NaCrSi2O6 (C2/c): theory against experiment

Bulk modulus
- calculated, revPBE: 112 GPa
- calculated, revPBE+D3: 120 GPa
- calculated, optB88-vdW: 123 GPa
- calculated, DFT-HSE06: 133 GPa
- calculated, rVV10: 121 GPa
- calculated, DFT-PBE: 118 GPa
- calculated, r2SCAN+D3: 135 GPa
- calculated, PET-OMat, Reuss's bound at 300 K, on a structure that the potential relaxed and DFT didn't: 112 GPa
- calculated, DFT-r2SCAN: 133 GPa
- calculated, DFT-PBEsol: 123 GPa
- calculated, vdW-DF2: 116 GPa
- calculated, BEEF-vdW: 116 GPa
- calculated, r2SCANh: 137 GPa
- calculated, DFT (LDA): 130 GPa
- expt.: 134 GPa (with a fitted pressure derivative of 2.0, by high-pressure x-ray diffraction, on a single crystal)
- expt.: 127.5 GPa (single crystal, single-crystal X-ray P-V data to 9.28 GPa)

Highest zone-center phonon (calculated without LO-TO splitting)
- calculated, r2SCAN+U: 1059 cm⁻¹
- expt.: 1055 cm⁻¹ (powder, 295 K, Raman scattering)

Volume
- calculated, vdW-DF-cx: 10.54 Å³/atom
- calculated, DFT-PBE: 10.84 Å³/atom
- calculated, AM05: 10.6 Å³/atom
- calculated, DFT (LDA): 10.11 Å³/atom
- calculated, rVV10: 10.78 Å³/atom
- calculated, revPBE: 11.12 Å³/atom
- calculated, optB88-vdW: 10.64 Å³/atom
- calculated, r2SCAN+D3: 10.38 Å³/atom
- calculated, DFT-PBEsol: 10.48 Å³/atom
- calculated, optB86b-vdW: 10.57 Å³/atom
- calculated, PBE0: 10.53 Å³/atom
- calculated, DFT-HSE06: 10.54 Å³/atom
- calculated, rev-vdW-DF2: 10.6 Å³/atom
- calculated, r2SCAN+U: 10.51 Å³/atom
- expt.: 10.46 Å³/atom (diffraction)
- expt.: 10.50 Å³/atom (297 K, diffraction)
- expt.: 10.47 Å³/atom (diffraction)